Computed values

Task: estimate the r2SCAN result for the (001) face of tetragonal Al₄CuLi₂Si₂ in I4/mmm.
Answer: E_vac − E_F 3.29 eV

Task: estimate the r2SCAN result for tetragonal Mn3Ge in I4/mmm.
Answer: density 7.68 g cm⁻³, energy relative to competing phases -3 meV atom⁻¹, E_coh 3.55 eV per atom and D(E_F) 0.48 per eV per atom

Q: What does the study of adsorption in HSE06+D4 (starting from r²SCAN's structures) give for the (100) surface of LiBaAgSiO4 in I-4 (slab: large)?
A: The energy of adsorption of CO from the D4-corrected HSE06 hybrid functional is -1.13 eV.

Q: What does r2SCAN give for cubic Hg₈PtCo in Pm3̄m?
A: The density is 12.90 g cm⁻³, the energy relative to competing phases is 76 meV atom⁻¹, the E_coh is 1.41 eV per atom and the D(E_F) is 0.44 per eV per atom.

Task: estimate the r2SCAN result for CeTh6ZrO16 in R-3m.
Answer: cell volume per atom 14.1 Å³ per atom

Task: estimate the r2SCAN result for Y3W2SbO12 in Pc.
Answer: density 6.88 g cm⁻³, energy relative to competing phases 31 meV atom⁻¹ and E_coh 6.52 eV per atom

Q: What does r2SCAN give for Th3MnSi5 in P-62c?
A: The modulus of elasticity in shear is 49 GPa and the E is 129 GPa.

Task: estimate the r²SCAN+rVV10 result for the (100) face of MgCu2-type Os₂Pr.
Answer: surface formation energy 2.09 J/m²

Task: estimate the r2SCAN result for the (112) face of tetragonal TiZnAg₂S₄ in I4̄.
Answer: surface formation energy 0.49 J/m²

Q: What does r2SCAN give for the (001) face of tetragonal ThCo₂La₂CaO₈ in P4/mmm?
A: The surface formation energy is 0.84 J/m².

As measured, VScO4 (I41/amd) has an optical gap of 3.49 eV (77 K, lowest band of the luminescence excitation spectrum).
Q: What does HSE06 give for monoclinic VScO₄ in P2/c?
A: The calculated min. direct gap is 3.55 eV.

Q: What does r²SCAN+rVV10 give for Sn3XeO40H88Cl24 in P-1?
A: The cell volume per atom is 11.2 Å³ per atom.